LaNi2Si2 (space group I4/mmm) | PBE | mass density 6.314 g/cm³ | average nearest-neighbor distance 2.518 angstrom | a 4.124 angstrom | lattice parameter c 9.661 angstrom | ⟨dNN⟩ (Si site, 5-fold coordination) 2.395 angstrom; vs expt.: a = 4.112, c = 9.712 Å (polycrystal, Guinier powder X-ray diffraction)
cubic BAs | r2SCAN | mass density 5.192 g/cm³ | average nearest-neighbor distance 2.073 angstrom | a 4.787 angstrom | ⟨dNN⟩ (B site, 4-fold coordination) 2.073 angstrom; vs expt.: density 5.22 g/cm³, a = 4.777 Å (cubic, 298 K)